MACE-MPA-0 (machine-learned potential) gives NbW<sub>3</sub>S<sub>8</sub> (Cmcm) (remark: doubtful: it includes the strain energy of another functional's geometry) a formation energy from the elements of -0.82 eV atom⁻¹.
PW91 predicts that LiSbTe<sub>2</sub> (R-3m) (remark: doubtful: it includes the strain energy of another functional's geometry) has a formation energy from the elements of -0.44 eV atom⁻¹.
PBEsol predicts that Hf<sub>2</sub>ZrNbO<sub>8</sub> (Pmm2) (remark: doubtful: it includes the strain energy of another functional's geometry) has a formation energy from the elements of -3.44 eV atom⁻¹.
PBEsol predicts that Mg<sub>6</sub>S<sub>3</sub>SeTe<sub>2</sub> (P3m1) has a formation energy from the elements of -1.14 eV atom⁻¹.
PET-OMat-S (machine-learned potential) predicts that SnGeSe<sub>4</sub> (C2) (remark: doubtful: it includes the strain energy of another functional's geometry) has a formation energy from the elements of -0.20 eV atom⁻¹.
MACE-MPA-0 (machine-learned potential) predicts that In2Ga2AlN5 (Imm2) has a formation energy from the elements of -0.46 eV atom⁻¹.
PBE gives MoRuSiGe (Pmm2) a formation energy from the elements of -0.19 eV atom⁻¹.
PBE+U predicts that EuCo4Ni6Si2 (P4/nmm) has a formation energy from the elements of -0.20 eV atom⁻¹.
In the lab, HfTiO4 (orthorhombic alpha-PbO2 type, disordered, Pbcn) shows a formation enthalpy of -2034 kJ/mol (powder, 298 K, oxide-melt solution calorimetry with tabulated oxide enthalpies). PBEsol gives HfTiO<sub>4</sub> (I4<sub>1</sub>md) (remark: doubtful: it includes the strain energy of another functional's geometry) a formation energy from the elements of -3.38 eV atom⁻¹.
PBEsol gives Zn3SSe2 (P-3m1) a formation energy from the elements of -0.44 eV atom⁻¹.
r2SCAN+rVV10 gives ZrMoO4 (P21) (remark: doubtful: it includes the strain energy of another functional's geometry) a formation energy from the elements of -2.84 eV atom⁻¹.
PET-OMat-S (machine-learned potential) gives BAlP<sub>2</sub> (R3m) a formation energy from the elements of -0.23 eV atom⁻¹.
optB88-vdW predicts that Sc<sub>4</sub>YN<sub>5</sub> (C2/m) (remark: doubtful: it includes the strain energy of another functional's geometry) has a formation energy from the elements of -2.34 eV atom⁻¹.
PBE predicts that Sr<sub>2</sub>SnTiO<sub>6</sub> (P4/mmm) has a formation energy from the elements of -2.67 eV atom⁻¹.
vdW-DF-cx gives GePb<sub>4</sub>C (P3m1) a formation energy from the elements of 0.58 eV atom⁻¹.
RPBE gives TaNbO<sub>5</sub> (Pmn2<sub>1</sub>) (remark: doubtful: it includes the strain energy of another functional's geometry) a formation energy from the elements of -2.59 eV atom⁻¹.
AM05 predicts that HfTiV<sub>2</sub>S<sub>8</sub> (Cmm2) (remark: doubtful) has a formation energy from the elements of -1.12 eV atom⁻¹.
PBE+U gives CuV<sub>2</sub>O<sub>5</sub> (Cmcm) a formation energy from the elements of -2.01 eV atom⁻¹.
In the lab, CdS (F-43m) shows a formation enthalpy of -148 kJ/mol, or -0.765 eV per atom (give or take 0.022, at 298 K, by oxide melt solution calorimetry). PBE+D3(BJ) predicts that zinc-blende CdS (F-43m) has a formation energy from the elements of -0.68 eV atom⁻¹.
LDA predicts that Mg2AsBr (R3m) has a formation energy from the elements of -0.81 eV atom⁻¹.
PW91 gives MgHfO3 (R3m) (remark: doubtful: it includes the strain energy of another functional's geometry) a formation energy from the elements of -2.88 eV atom⁻¹.
PBE+D3 gives Ga<sub>2</sub>AlAs<sub>2</sub>Sb (I-4m2) a formation energy from the elements of -0.32 eV atom⁻¹.
r2SCAN+D3(BJ) predicts that GaAl<sub>3</sub>P<sub>2</sub>As<sub>2</sub> (P3m1) has a formation energy from the elements of -0.61 eV atom⁻¹.
PET-OMat-S (machine-learned potential) predicts that CsYMg8 (C2/m) has a formation energy from the elements of 0.15 eV atom⁻¹.